Relaxed structures from a DFT study of interstitial Au in HfZrO4 (Cmmm)

They can include metastable forms and reference structures, such as a clean host or a free molecule. Learned potentials proposed many of the starting structures, and made any amorphous part.

A periodic cell (AuHf12O48Zr12, charge +4, atomic moments summing to 0.9 μB), relaxed in r2SCAN with forces of up to 0.18 eV/Å left:
73
Lattice="6.855 -6.8707 0 -6.855 -6.8707 0 0 0 -9.7154" pbc="T T T"
O 2.014 -6.976 -9.656
O 1.374 -3.365 -9.679
O -1.321 -10.278 -9.631
O -2.136 -6.906 -9.632
O 0.02 -5.505 -8.166
O 3.396 -4.826 -8.205
O 0.043 -12.444 -8.096
Zr 0.155 -10.437 -8.141
O 3.443 -9.008 -8.079
Zr 3.468 -6.946 -8.119
Zr -3.619 -6.786 -8.146
O -3.499 -4.754 -8.094
Zr -0.061 -3.378 -8.128
O -0.033 -1.311 -8.072
O -3.433 -9.034 -7.953
O -0.194 -8.192 -7.803
O -1.37 -10.544 -6.468
O 1.356 -10.291 -6.465
Au -1.725 -8.591 -6.467
O -4.809 -6.888 -6.457
Hf 6.814 -6.885 -6.457
O 4.764 -6.827 -6.459
O 2.143 -6.698 -6.465
O -2.08 -6.64 -6.461
Hf 3.218 -3.822 -6.493
O 1.261 -3.603 -6.457
O -1.361 -3.477 -6.465
Hf -3.412 -3.424 -6.469
Hf 0.186 -6.484 -6.427
O -3.255 -8.987 -5.137
O -0.02 -8.143 -4.976
O 3.434 -8.998 -4.852
O 0.049 -12.426 -4.829
Zr 0.161 -10.395 -4.781
Zr 3.467 -6.933 -4.797
Zr -3.605 -6.744 -4.783
O 3.379 -4.803 -4.755
O -3.489 -4.736 -4.828
Zr -0.066 -3.362 -4.804
O -0.045 -1.301 -4.845
O 0.003 -5.483 -4.716
O -1.318 -10.272 -3.291
O -2.129 -6.908 -3.293
O 1.388 -3.33 -3.267
Hf -3.387 -10.323 -3.196
O 1.361 -10.276 -3.171
O -4.81 -6.919 -3.182
Hf -0.052 -6.895 -3.2
O 2.029 -6.946 -3.245
O 4.737 -6.87 -3.181
Hf 6.799 -6.874 -3.188
Hf -3.393 -3.414 -3.184
O -1.333 -3.432 -3.183
O -0.038 -12.409 -1.599
Zr -0.069 -10.297 -1.599
O -3.366 -8.986 -1.615
O 3.43 -8.978 -1.6
O -0.085 -8.192 -1.589
Zr -3.377 -6.885 -1.61
Zr 3.32 -6.887 -1.594
O -0.022 -5.575 -1.582
O -3.412 -4.771 -1.611
O 3.424 -4.735 -1.627
Zr 0.085 -3.424 -1.613
O -0.029 -1.332 -1.608
Hf -3.398 -10.285 -0.002
O 1.359 -10.264 -0.028
O -4.813 -6.905 -0.043
Hf -0.065 -6.86 -0.004
O 4.737 -6.876 -0.023
Hf 6.796 -6.896 -0.024
Hf -3.393 -3.438 -0.021
O -1.334 -3.437 -0.027

A periodic cell (AuHf12O48Zr12, charge +3), relaxed in r2SCAN with forces of up to 0.20 eV/Å left:
73
Lattice="6.855 -6.8707 0 -6.855 -6.8707 0 0 0 -9.7154" pbc="T T T"
O -1.345 -10.322 -9.708
O 1.381 -10.096 -9.697
O -4.778 -7.125 -9.685
O 4.699 -7.051 -9.705
O -2.056 -6.88 -9.675
Hf 0.03 -6.891 -9.674
O 2.08 -6.898 -9.681
Au -5.124 -5.178 -9.697
O 1.373 -3.434 -9.705
Hf 3.425 -3.443 -9.709
O -1.242 -3.273 -9.678
Hf -0.197 -0.342 -9.614
O -3.585 -4.785 -8.363
O -0.183 -12.503 -8.089
O -3.375 -9.022 -8.06
O -0.045 -8.225 -8.06
O 0.024 -5.591 -8.07
O 3.455 -4.765 -8.086
Zr -0.155 -10.317 -8.011
O 3.475 -8.972 -8.032
Zr -3.289 -7.005 -8.017
Zr 3.395 -6.84 -8.024
Zr 0.081 -3.522 -8.046
O 0.014 -1.405 -7.941
O 1.333 -10.377 -6.526
O -4.75 -6.839 -6.521
O -1.368 -3.535 -6.5
Hf 0.012 -13.716 -6.429
O -1.346 -10.316 -6.385
Hf 3.41 -10.288 -6.447
O -2.062 -6.859 -6.418
Hf 0.036 -6.914 -6.43
O 2.099 -6.88 -6.425
O 4.783 -6.883 -6.437
O 1.36 -3.462 -6.432
Hf 3.418 -3.481 -6.42
O 3.423 -9.015 -4.883
O -3.458 -4.771 -4.869
Zr -0.043 -3.458 -4.854
O 0.059 -12.433 -4.802
Zr 0.099 -10.33 -4.826
O -3.45 -8.984 -4.847
O 0.053 -8.22 -4.82
Zr -3.493 -6.874 -4.844
Zr 3.499 -6.877 -4.817
O 0.018 -5.559 -4.848
O 3.438 -4.774 -4.826
O 0.033 -1.317 -4.788
O -1.336 -10.348 -3.256
O -2.05 -6.888 -3.286
Hf 0.041 -6.846 -3.251
Hf -6.806 -6.913 -3.218
O 2.097 -6.87 -3.237
O 4.823 -6.798 -3.17
Hf -3.41 -3.49 -3.238
O -1.328 -3.451 -3.236
O 1.356 -3.456 -3.244
Hf 3.419 -3.426 -3.242
O 1.35 -10.363 -3.147
O -4.73 -6.83 -3.146
Zr -0.118 -10.191 -1.653
O 3.44 -8.93 -1.724
Zr -3.241 -6.895 -1.658
O -3.347 -8.981 -1.612
O -0.024 -8.18 -1.611
Zr 3.376 -6.811 -1.624
O -0.001 -5.568 -1.583
O -3.212 -4.704 -1.587
O 3.429 -4.743 -1.599
Zr 0.059 -3.494 -1.645
O -0.024 -1.365 -1.639
O 0.19 -12.428 -1.311
Hf 3.649 -9.998 -0.056

A periodic cell (AuHf12O48Zr12, charge +2, atomic moments summing to 0.9 μB), relaxed in r2SCAN with forces of up to 0.17 eV/Å left:
73
Lattice="6.855 -6.8707 0 -6.855 -6.8707 0 0 0 -9.7154" pbc="T T T"
O -1.327 -10.291 -9.711
O 1.371 -10.269 -9.696
Hf -6.804 -6.882 -9.707
O -4.725 -6.889 -9.708
O -2.034 -6.882 -9.713
Hf -3.405 -3.428 -9.7
O 4.808 -6.913 -9.633
O -1.31 -3.387 -9.633
O 0.065 -12.369 -8.149
Zr -0.025 -10.249 -8.112
O -3.411 -8.997 -8.073
O 0.047 -8.174 -8.074
Zr -3.34 -6.922 -8.117
Zr 3.33 -6.8 -8.135
O 0.108 -5.552 -8.106
O -3.43 -4.799 -8.138
O 3.392 -4.744 -8.106
Zr 0.169 -3.487 -8.135
O 3.347 -9.014 -8.009
O 0.195 -1.278 -8.035
Hf 0.238 -13.464 -6.469
O 1.287 -10.447 -6.459
Hf -3.391 -10.327 -6.459
O -1.339 -10.31 -6.464
O -2.024 -6.862 -6.468
O 2.112 -6.861 -6.459
Hf 0.029 -6.846 -6.462
O -4.645 -6.718 -6.454
O 4.83 -6.601 -6.48
O -1.334 -3.71 -6.48
O 1.381 -3.439 -6.455
Au -1.679 -1.721 -6.533
Hf -3.6 -3.711 -6.442
O 3.333 -9.022 -4.885
O 0.046 -8.174 -4.852
O 0.126 -1.288 -4.91
O 0.063 -12.372 -4.782
Zr -0.031 -10.251 -4.808
O -3.404 -9.001 -4.85
Zr -3.326 -6.927 -4.807
Zr 3.351 -6.836 -4.793
O 0.083 -5.55 -4.825
O -3.419 -4.806 -4.767
O 3.412 -4.759 -4.826
Zr 0.139 -3.479 -4.791
O 4.811 -6.913 -3.284
O -1.318 -3.391 -3.283
Hf -3.396 -10.308 -3.2
O -1.33 -10.293 -3.208
O 1.365 -10.281 -3.222
Hf 3.443 -10.286 -3.218
Hf -6.807 -6.881 -3.226
O -4.729 -6.903 -3.231
O -2.027 -6.881 -3.209
Hf 0.037 -6.872 -3.199
O 2.125 -6.863 -3.175
O 1.37 -3.441 -3.18
O 0.024 -12.431 -1.609
Zr 0.054 -10.317 -1.604
O -3.398 -8.977 -1.611
O 3.492 -8.98 -1.597
O 0.039 -8.197 -1.607
Zr -3.412 -6.855 -1.61
Zr 3.557 -6.875 -1.606
O -0.006 -5.536 -1.604
O 3.502 -4.767 -1.602
O -3.382 -4.741 -1.597
Zr -0.059 -3.427 -1.608
O 0.004 -1.322 -1.607
Hf -3.39 -10.288 -0.017
Hf 0.03 -6.879 -0.014
O 2.119 -6.867 -0.045
O 1.377 -3.441 -0.048

A periodic cell (AuHf12O48Zr12, charge +1), relaxed in r2SCAN with forces of up to 0.12 eV/Å left:
73
Lattice="6.855 -6.8707 0 -6.855 -6.8707 0 0 0 -9.7154" pbc="T T T"
O -0.021 -12.393 -8.083
Zr 0.065 -10.264 -8.102
O -3.183 -9.036 -8.114
O 3.452 -9.011 -8.137
O -0.025 -8.184 -8.137
Zr -3.346 -6.886 -8.089
Zr 3.364 -6.928 -8.101
O -0.051 -5.546 -8.111
O -3.371 -4.777 -8.108
O 3.449 -4.803 -8.084
Zr -0.08 -3.435 -8.089
O -0.239 -1.294 -8.108
O -4.799 -6.941 -6.575
O 1.375 -3.382 -6.571
Hf -3.378 -10.31 -6.509
O -1.298 -10.334 -6.491
O 1.386 -10.301 -6.514
Hf -0.027 -6.874 -6.495
O 2.042 -6.899 -6.514
O 4.729 -6.859 -6.491
Hf 6.807 -6.89 -6.509
O -2.109 -6.848 -6.456
Hf -3.399 -3.451 -6.494
O -1.317 -3.476 -6.454
O 0.025 -12.434 -4.886
Zr 0.03 -10.331 -4.891
O -3.43 -8.993 -4.883
O 3.441 -8.992 -4.894
O -0.012 -8.203 -4.892
Zr -3.547 -6.889 -4.893
Zr 3.399 -6.868 -4.891
O 0.058 -5.546 -4.891
O -3.483 -4.779 -4.89
O 3.403 -4.764 -4.89
Zr 0.117 -3.436 -4.891
O 0.004 -1.335 -4.887
Hf -3.382 -10.311 -3.27
O -1.302 -10.341 -3.295
O 1.381 -10.298 -3.261
Hf -0.02 -6.877 -3.29
O 2.047 -6.896 -3.264
O 4.731 -6.857 -3.296
Hf 6.812 -6.887 -3.27
O -2.101 -6.849 -3.342
O -1.323 -3.476 -3.339
Hf -3.407 -3.445 -3.291
O -4.794 -6.94 -3.203
O 1.367 -3.384 -3.201
O -0.029 -12.393 -1.695
Zr 0.046 -10.265 -1.681
O -3.158 -9.032 -1.668
Zr -3.319 -6.876 -1.7
Zr 3.381 -6.928 -1.683
O -0.07 -5.55 -1.673
O -3.351 -4.77 -1.678
O 3.449 -4.803 -1.688
Zr -0.103 -3.444 -1.698
O -0.275 -1.294 -1.665
O 3.458 -9.011 -1.645
O -0.03 -8.185 -1.645
Au -5.134 -8.571 -0.094
Hf -0.201 -13.534 -0.031
O -1.247 -10.461 -0.027
O 1.38 -10.312 -0.038
O -2.085 -6.872 -0.028
O 2.049 -6.886 -0.037
Hf -0.006 -6.833 -0.033
O 4.675 -6.74 -0.027
O -4.795 -6.586 -0.05
O 1.381 -3.696 -0.039
Hf 3.624 -3.647 -0.026
Hf -3.419 -3.49 -0.034
O -1.338 -3.455 -0.026

A periodic cell (AuHf12O48Zr12, charge +1), relaxed in r2SCAN with forces of up to 0.24 eV/Å left:
73
Lattice="6.855 -6.8707 0 -6.855 -6.8707 0 0 0 -9.7154" pbc="T T T"
O -4.795 -6.881 -9.69
O 1.291 -3.452 -9.691
O -0.163 -12.53 -8.1
Zr -0.248 -10.547 -8.113
O -3.458 -8.974 -8.075
O 3.648 -9.009 -8.075
Zr -3.419 -6.892 -8.083
Zr 3.591 -6.671 -8.114
O -0.049 -5.555 -8.098
O -3.455 -4.783 -8.096
O 3.507 -4.683 -8.103
Zr -0.082 -3.448 -8.085
O -0.043 -1.366 -8.074
O -0.301 -8.194 -8.013
Au 1.675 -8.61 -7.944
O -4.802 -6.871 -6.475
O 1.298 -3.474 -6.476
O 1.281 -10.613 -6.443
O -1.411 -10.356 -6.438
O 4.76 -6.866 -6.441
O -2.126 -6.784 -6.429
Hf -0.062 -6.745 -6.402
O 2.074 -6.596 -6.448
Hf -3.44 -3.59 -6.413
O -1.38 -3.547 -6.43
Hf 3.353 -3.417 -6.432
Hf -0.003 -0.05 -6.431
Zr -0.019 -10.344 -4.862
O -3.479 -8.978 -4.858
O 3.331 -8.999 -4.915
O 0.017 -8.207 -4.909
Zr 3.367 -6.864 -4.866
O -0.024 -1.362 -4.855
O -0.067 -12.467 -4.822
Zr -3.485 -6.885 -4.823
O -0.076 -5.562 -4.755
O -3.427 -4.773 -4.767
O 3.412 -4.743 -4.823
Zr -0.018 -3.45 -4.824
O -1.369 -10.299 -3.232
O 1.317 -10.313 -3.234
Hf 3.394 -10.233 -3.225
O -2.117 -6.958 -3.222
Hf -0.043 -6.978 -3.213
O -4.823 -6.88 -3.222
O 2.035 -6.899 -3.233
O 4.72 -6.912 -3.233
Hf 6.789 -6.901 -3.225
O 1.318 -3.457 -3.222
O -1.387 -3.377 -3.224
Hf 3.415 -3.438 -3.227
O -3.428 -4.758 -1.655
O -0.051 -12.478 -1.619
Zr -0.01 -10.364 -1.621
O -3.481 -8.965 -1.612
O 3.324 -8.982 -1.552
Zr -3.465 -6.863 -1.622
Zr 3.361 -6.849 -1.62
O -0.068 -5.587 -1.64
O 3.401 -4.732 -1.62
Zr -0.042 -3.481 -1.622
O -0.023 -1.375 -1.611
O 0.024 -8.231 -1.544
O 1.27 -10.564 -0.012
O -1.417 -10.328 -0.037
O -2.108 -6.851 -0.011
O 4.768 -6.872 -0.039
Hf -0.032 -6.82 -0.011
O 2.08 -6.653 -0.011
Hf -3.469 -3.526 -0.025
O -1.392 -3.497 -0.013
Hf 3.343 -3.38 -0.027
Hf 0.007 -0.091 -0.025

A periodic cell (AuHf12O48Zr12, charge -1), relaxed in r2SCAN with forces of up to 0.18 eV/Å left:
73
Lattice="6.855 -6.8707 0 -6.855 -6.8707 0 0 0 -9.7154" pbc="T T T"
O -1.279 -10.325 -9.662
O -2.096 -6.985 -9.713
O 4.758 -6.858 -9.696
Hf -3.424 -3.449 -9.64
O -0.078 -12.448 -8.086
O 2.343 -11.316 -8.134
Zr 0.356 -10.409 -8.125
O -3.473 -8.987 -8.115
O 3.473 -8.922 -8.091
O 0.068 -8.237 -8.117
Zr -3.65 -6.957 -8.14
Zr 3.362 -6.834 -8.098
O 0.267 -5.602 -8.121
O 3.429 -4.748 -8.083
Zr 0.11 -3.357 -8.122
O 0.125 -1.284 -8.123
Au -1.969 -5.063 -7.544
Hf -3.341 -10.274 -6.468
O -1.296 -10.31 -6.525
Hf 0.04 -7.028 -6.463
O 4.761 -6.878 -6.482
Hf 6.806 -6.897 -6.458
O 1.391 -3.413 -6.479
Hf 3.34 -10.184 -6.444
O -2.066 -7.183 -6.407
O -4.798 -6.866 -6.444
O 2.105 -6.944 -6.425
O -1.273 -3.046 -6.385
O 1.316 -9.999 -6.299
O -0.001 -12.392 -4.891
Zr -3.416 -6.85 -4.866
O -0.018 -5.525 -4.949
O -3.453 -4.734 -4.856
O 3.458 -4.748 -4.874
Zr 0.019 -3.396 -4.867
Zr -0.08 -10.28 -4.849
O -3.45 -8.987 -4.825
O 3.439 -8.95 -4.756
O -0.001 -8.157 -4.757
Zr 3.463 -6.861 -4.833
O 0.067 -1.27 -4.797
O -2.069 -6.789 -3.261
Hf 0.046 -13.678 -3.232
O -1.389 -10.284 -3.242
O 1.332 -10.342 -3.233
O -4.745 -6.843 -3.224
Hf 0.015 -6.754 -3.244
O 2.094 -6.79 -3.23
O 4.804 -6.834 -3.232
Hf -3.447 -3.456 -3.2
O -1.338 -3.469 -3.247
O 1.354 -3.436 -3.229
Hf 3.398 -3.446 -3.23
O -0.058 -8.13 -1.7
O 0.004 -1.275 -1.652
O -0.004 -12.374 -1.596
Zr -0.047 -10.242 -1.631
O -3.385 -8.993 -1.622
O 3.465 -8.987 -1.615
Zr -3.361 -6.876 -1.635
Zr 3.448 -6.912 -1.621
O -0.02 -5.514 -1.562
O 3.458 -4.768 -1.603
Zr -0.012 -3.398 -1.616
O -3.382 -4.763 -1.548
O 1.365 -10.006 -0.213
O -4.801 -6.866 -0.085
O -1.303 -3.238 -0.053
Hf -3.334 -10.33 -0.008
Hf 0.002 -6.939 -0.005
O 2.093 -6.912 -0.044
Hf 6.805 -6.848 -0.025
O 1.393 -3.4 -0.026

A periodic cell (AuHf12O48Zr12, charge -2, atomic moments summing to 0.7 μB), relaxed in r2SCAN with forces of up to 0.25 eV/Å left:
73
Lattice="6.855 -6.8707 0 -6.855 -6.8707 0 0 0 -9.7154" pbc="T T T"
O -1.339 -10.27 -9.655
O -2.04 -6.897 -9.664
Hf -6.798 -6.845 -9.677
Hf 3.416 -3.458 -9.704
O -1.366 -3.428 -9.714
O 4.815 -6.919 -9.622
O 0.237 -5.558 -8.254
O 2.912 -9.085 -8.216
O 0.058 -12.357 -8.095
Zr 0.116 -10.186 -8.103
O -3.434 -9.029 -8.066
Zr -3.443 -6.963 -8.1
Zr 3.316 -6.94 -8.075
O -3.406 -4.821 -8.132
O 3.402 -4.789 -8.133
Zr 0.024 -3.48 -8.054
O 0.362 -1.229 -8.137
O 0.011 -8.133 -8.042
Au -1.671 -1.85 -6.928
O -1.301 -10.312 -6.494
O -2.092 -6.977 -6.475
Hf -3.456 -3.652 -6.471
Hf 3.474 -3.561 -6.467
O 1.434 -3.5 -6.462
Hf 0.1 -13.555 -6.418
O 1.363 -10.408 -6.421
O 2.055 -6.803 -6.44
O -4.71 -6.74 -6.441
Hf -0.094 -6.497 -6.439
O 4.792 -6.494 -6.371
O -1.101 -4.531 -6.426
O -3.413 -9.017 -4.876
O 0.007 -8.117 -4.896
Zr -0.032 -3.41 -4.946
O 0.073 -12.354 -4.775
Zr -0.007 -10.192 -4.848
O 3.275 -9.019 -4.816
Zr -3.4 -6.947 -4.823
Zr 3.38 -6.902 -4.836
O -3.42 -4.806 -4.791
O 3.392 -4.773 -4.78
O 0.227 -1.243 -4.81
O 0.255 -5.524 -4.645
O -1.373 -10.272 -3.274
O -2.021 -6.892 -3.257
O 4.824 -6.931 -3.28
O -1.361 -3.377 -3.288
O 1.317 -10.282 -3.203
Hf 3.404 -10.298 -3.23
Hf -6.799 -6.888 -3.216
O -4.706 -6.885 -3.182
Hf 0.081 -6.908 -3.213
O 1.339 -3.378 -3.212
Hf 3.375 -3.432 -3.231
O 2.152 -6.919 -3.142
O -0.039 -12.421 -1.619
Zr -0.082 -10.345 -1.624
O -3.377 -8.985 -1.6
O 3.473 -9.001 -1.606
O 0.01 -8.236 -1.603
Zr -3.327 -6.868 -1.611
Zr 3.567 -6.894 -1.593
O -0.027 -5.559 -1.608
O -3.402 -4.78 -1.64
O 3.51 -4.771 -1.618
Zr -0.02 -3.443 -1.626
O -0.009 -1.311 -1.585
O 1.306 -10.425 -0.097
O 2.13 -6.904 -0.087
O -4.707 -6.821 -0.053
O 1.363 -3.414 -0.061
Hf 0.054 -6.924 0
Hf -3.449 -3.46 -0.008

A periodic cell (AuHf12O48Zr12, charge -3), relaxed in r2SCAN with forces of up to 0.16 eV/Å left:
73
Lattice="6.855 -6.8707 0 -6.855 -6.8707 0 0 0 -9.7154" pbc="T T T"
O 4.732 -6.781 -9.671
O -1.368 -3.376 -9.667
O 1.381 -3.426 -9.697
O -2.092 -6.901 -9.619
O -1.315 -10.506 -9.533
O 0.026 -1.266 -8.153
O 0.127 -12.383 -8.103
Zr 0.125 -10.301 -8.107
O -3.447 -8.971 -8.139
O 3.385 -8.953 -8.132
O 0.016 -8.193 -8.127
Zr -3.547 -6.863 -8.129
Zr 3.343 -6.834 -8.126
O 0.045 -5.52 -8.108
O -3.507 -4.743 -8.121
O 3.398 -4.74 -8.125
Zr 0.02 -3.383 -8.11
O -2.131 -6.88 -6.576
O 4.721 -6.808 -6.569
Hf -3.374 -10.284 -6.51
O -1.291 -10.265 -6.522
O 1.413 -10.248 -6.462
Hf -0.061 -6.877 -6.501
O 2.048 -6.867 -6.474
Hf 6.821 -6.844 -6.516
Hf -3.344 -3.407 -6.5
O -1.327 -3.355 -6.515
O -4.799 -6.927 -6.441
O 1.381 -3.336 -6.444
O -0.212 -5.487 -5.08
O -3.389 -4.75 -4.95
O -0.288 -1.216 -4.979
O 0.001 -12.343 -4.949
Zr 0.089 -10.183 -4.864
O -3.254 -8.994 -4.939
O 3.423 -8.996 -4.858
Zr -3.374 -6.895 -4.876
Zr 3.435 -6.924 -4.906
O 3.427 -4.785 -4.948
O 0.025 -8.093 -4.839
Zr 0.066 -3.35 -4.769
O -1.334 -10.44 -3.397
Hf -0.051 -13.597 -3.313
O 2.13 -6.925 -3.261
O -2.012 -6.769 -3.301
O 4.743 -6.743 -3.291
O -4.757 -6.454 -3.328
Hf 0.131 -6.445 -3.277
O 1.112 -4.489 -3.288
Hf 3.507 -3.625 -3.259
O -1.425 -3.467 -3.266
O 1.307 -10.254 -3.205
Hf -3.483 -3.558 -3.245
Au 1.768 -1.804 -2.802
O -0.081 -12.31 -1.655
O 3.453 -9.001 -1.667
O 0.047 -8.062 -1.688
Zr -3.239 -6.957 -1.658
Zr 0.029 -3.394 -1.691
Zr -0.315 -10.087 -1.604
Zr 3.49 -6.94 -1.633
O -3.38 -4.781 -1.587
O 3.42 -4.798 -1.606
O -2.499 -9.171 -1.522
O -0.227 -5.502 -1.469
O -0.334 -1.202 -1.53
Hf -0.023 -13.623 -0.067
O 1.313 -10.21 -0.102
O -4.768 -6.904 -0.115
O 2.071 -6.858 -0.075
Hf -3.404 -10.291 -0.024
Hf 3.423 -10.304 -0.041
Hf -0.015 -6.853 -0.002

A periodic cell (AuHf12O48Zr12, charge -3), relaxed in r2SCAN with forces of up to 0.18 eV/Å left:
73
Lattice="6.855 -6.8707 0 -6.855 -6.8707 0 0 0 -9.7154" pbc="T T T"
O 1.35 -10.183 -9.69
Hf 3.432 -10.223 -9.702
O -2.04 -6.812 -9.659
O -1.327 -3.41 -9.656
Hf 3.397 -3.416 -9.69
O -1.367 -10.323 -9.619
O -4.72 -7.121 -9.605
O 4.819 -7.079 -9.521
O 0.081 -12.397 -8.175
O 0.061 -8.159 -8.095
Zr -3.435 -6.873 -8.085
Zr 3.384 -6.901 -8.114
O 0.054 -5.495 -8.103
O -3.463 -4.754 -8.143
O 3.421 -4.774 -8.11
Zr 0.07 -3.363 -8.094
O 0.058 -1.316 -8.133
Zr 0.045 -10.275 -8.038
O -3.377 -9.012 -8.047
O 3.396 -9.007 -8.031
Hf -3.344 -10.342 -6.469
Hf -6.831 -6.873 -6.53
O 2.071 -6.856 -6.471
O -2.052 -6.788 -6.509
Hf -0.005 -6.815 -6.477
O 4.775 -6.849 -6.519
Hf -3.395 -3.516 -6.469
O -1.319 -3.493 -6.496
O 1.391 -3.469 -6.461
O -1.292 -10.353 -6.443
O 1.378 -10.374 -6.424
O -4.742 -6.817 -6.449
O 3.395 -8.973 -4.971
O -0.13 -8.212 -5.033
O 0.028 -1.371 -4.966
O -0.125 -12.461 -4.948
O -3.346 -9.003 -4.921
Zr 3.42 -6.841 -4.889
Zr 0.008 -3.483 -4.852
Zr -3.294 -6.87 -4.815
O 0.077 -5.6 -4.8
O -3.385 -4.724 -4.8
O 3.458 -4.746 -4.816
Zr 0.117 -10.36 -4.728
O -4.7 -7.215 -3.416
O 4.783 -7.165 -3.423
O -1.378 -10.252 -3.258
O 1.211 -9.244 -3.258
Hf 0.209 -7.193 -3.251
O -1.381 -3.355 -3.292
Hf -0.023 -0.051 -3.283
Hf -3.468 -10.226 -3.245
Hf 3.333 -10.067 -3.243
O -1.983 -6.947 -3.221
O 2.209 -6.763 -3.196
O 1.329 -3.41 -3.231
Au 1.545 -11.993 -2.343
O 0.044 -5.577 -1.674
O -1.024 -12.674 -1.632
Zr -0.149 -10.221 -1.574
O -3.357 -8.985 -1.584
O 3.506 -8.9 -1.571
Zr -3.366 -6.878 -1.574
Zr 3.829 -6.725 -1.613
O -3.148 -4.673 -1.585
O 3.396 -4.689 -1.624
Zr -0.107 -3.499 -1.641
O 0.013 -1.389 -1.635
O -0.15 -8.171 -1.457
Hf -6.793 -6.815 -0.129
O 2.16 -6.817 -0.072
Hf 0.075 -6.773 -0.003
O 1.342 -3.449 -0.032

A periodic cell (AuHf12O48Zr12, charge -4, atomic moments summing to 0.7 μB), relaxed in r2SCAN with forces of up to 0.31 eV/Å left:
73
Lattice="6.855 -6.8707 0 -6.855 -6.8707 0 0 0 -9.7154" pbc="T T T"
O -1.35 -10.24 -9.712
O 4.79 -6.913 -9.714
O -3.529 -4.796 -8.277
O 0.05 -12.431 -8.208
O -3.609 -9.059 -8.202
O -0.088 -5.531 -8.23
O 3.413 -4.824 -8.246
Zr 0.091 -10.292 -8.077
O 3.457 -9.05 -8.061
O 0.11 -8.169 -8.095
Zr 3.388 -6.943 -8.116
Zr -0.047 -3.39 -8.149
O -0.003 -1.304 -8.067
Zr -3.307 -6.969 -7.912
O -1.315 -10.722 -6.703
O 1.314 -3.748 -6.686
Hf 3.364 -3.537 -6.561
Hf -0.064 -13.619 -6.504
O 1.407 -10.395 -6.479
O 2.019 -6.783 -6.547
O 4.712 -6.845 -6.5
O -4.888 -6.723 -6.504
Hf -0.151 -6.624 -6.506
Hf -3.252 -3.779 -6.488
O -1.255 -3.317 -6.459
O -2.216 -5.786 -6.436
Au -1.901 -8.608 -5.69
O -4.476 -9.243 -4.911
O 3.439 -9.021 -4.937
Zr 3.294 -6.945 -4.904
Zr -3.549 -6.799 -4.88
O 3.405 -4.835 -4.886
Zr 0.369 -3.282 -4.878
O -0.066 -1.25 -4.902
O -0.007 -12.399 -4.824
Zr 0.009 -10.29 -4.843
O 0.278 -8.088 -4.821
O 0.054 -5.453 -4.82
O -3.616 -4.731 -4.691
Hf -3.397 -10.242 -3.405
Hf 3.463 -10.207 -3.256
O 4.746 -6.904 -3.297
Hf -0.017 -6.795 -3.252
O -1.3 -3.371 -3.334
O 1.354 -10.238 -3.202
O -4.826 -6.909 -3.174
Hf 6.825 -6.861 -3.247
O -2.088 -6.808 -3.223
O 2.088 -6.846 -3.195
O -1.333 -10.512 -3.142
O 1.36 -3.63 -3.069
O -3.396 -8.978 -1.724
O -0.026 -8.194 -1.679
O 3.463 -4.754 -1.688
Zr -0.078 -3.466 -1.662
O -0.045 -1.343 -1.657
O 0.007 -12.446 -1.603
Zr -0.03 -10.306 -1.634
O 3.446 -8.94 -1.629
Zr -3.421 -6.849 -1.576
Zr 3.485 -6.804 -1.639
O -0.057 -5.561 -1.579
O -3.389 -4.731 -1.645
O 2.086 -6.911 -0.057
O 1.308 -3.419 -0.067
Hf 3.412 -3.434 -0.086
O 1.346 -10.275 -0.05
Hf 3.39 -10.278 -0.008
O -2.062 -6.987 0
Hf -6.785 -6.906 -0.014
O -4.757 -6.939 -0.005
Hf -0.009 -6.946 -0.015
O -1.388 -3.413 -0.018

A periodic cell (AuHf12O48Zr12, charge -4, atomic moments summing to 0.8 μB), relaxed in r2SCAN with forces of up to 0.15 eV/Å left:
73
Lattice="6.855 -6.8707 0 -6.855 -6.8707 0 0 0 -9.7154" pbc="T T T"
O -1.365 -10.284 -9.703
Hf -3.405 -10.232 -9.707
O 1.324 -10.236 -9.705
Hf 3.416 -10.24 -9.699
O -4.8 -6.895 -9.708
O -2.071 -6.934 -9.706
Hf 0.018 -6.936 -9.711
O 2.106 -6.941 -9.707
O 4.796 -6.897 -9.708
O -1.353 -3.372 -9.705
O 1.377 -3.413 -9.703
Hf -0.019 -0.079 -9.704
O 0.06 -5.575 -8.168
O -3.501 -4.724 -8.161
O -0.01 -12.479 -8.136
Zr -0.016 -10.331 -8.073
O -3.463 -8.948 -8.053
Zr -3.464 -6.792 -8.091
Zr 3.445 -6.845 -8.072
O 3.453 -4.7 -8.143
Zr 0.042 -3.506 -8.081
O 0.042 -1.357 -8.051
O 3.389 -8.957 -8.02
O 0.044 -8.218 -8.015
O -2.035 -6.651 -6.678
O -1.389 -3.626 -6.669
O 1.297 -10.638 -6.613
O 2.124 -6.515 -6.632
O -1.431 -10.341 -6.511
Hf -6.724 -6.87 -6.474
O 4.859 -6.848 -6.507
Hf 3.305 -3.436 -6.481
Hf 3.377 -10.309 -6.384
O -4.683 -6.894 -6.421
Hf 0.056 -6.848 -6.404
O 1.261 -3.421 -6.421
O -3.498 -9.005 -4.85
O -1.01 -7.962 -4.871
Zr -2.996 -6.972 -4.86
Zr 3.611 -6.793 -4.851
O -3.331 -4.854 -4.851
O -0.011 -12.45 -4.849
Zr -0.174 -10.381 -4.846
O 4.444 -9.222 -4.824
Au 1.719 -8.585 -4.842
O -0.094 -5.454 -4.847
O 3.44 -4.728 -4.85
Zr -0.428 -3.336 -4.84
O 0.073 -1.302 -4.843
Hf 3.376 -10.331 -3.292
O -4.683 -6.886 -3.275
Hf 0.053 -6.865 -3.31
O 1.259 -3.416 -3.273
O -1.427 -10.333 -3.19
Hf -6.726 -6.865 -3.217
O 4.861 -6.833 -3.185
Hf 3.301 -3.437 -3.222
O 1.306 -10.669 -3.065
O 2.133 -6.539 -3.079
O -2.035 -6.677 -3.03
O -1.387 -3.662 -3.018
O 3.388 -8.962 -1.682
O 0.039 -8.221 -1.674
O -0.021 -12.48 -1.551
Zr -0.014 -10.332 -1.624
O -3.464 -8.951 -1.646
Zr -3.464 -6.802 -1.611
Zr 3.448 -6.85 -1.626
O 3.441 -4.7 -1.56
Zr 0.04 -3.512 -1.602
O 0.04 -1.358 -1.646
O 0.076 -5.582 -1.534
O -3.485 -4.732 -1.527
